{"formula": "NaCuSe", "sg": "Cmcm", "xc": "DD-PBE0", "calculated band-gap energy [eV]": 2.68}
{"formula": "W4ZnGeC2", "sg": "P-6m2", "xc": "DFT (PBEsol)", "lowest q = 0 optical phonon frequency ν_opt (minus sign if imaginary) [cm^-1]": 58.69, "basal-plane resistivity due to electron-phonon scattering at 300 K [uOhm cm]": 23.27, "300 K lattice-scattering resistivity along c [uOhm cm]": 189.1, "dimensionless electron–phonon coupling λel-ph": 0.703, "electronic mean free path ℓ at 300 K [nm]": 3.708}
{"formula": "calcium molybdate", "sg": "Cmcm", "measured": "CaMoO4 (I41/a): volume 12.99 Å³/atom (298 K, diffraction)", "xc": "DFT (PBEsol)", "cell volume per atom [A^3/atom]": 14.5}
{"formula": "RaSr2Se3", "sg": "P-3m1", "xc": "rev-vdW-DF2", "electron effective mass [m0]": 0.41}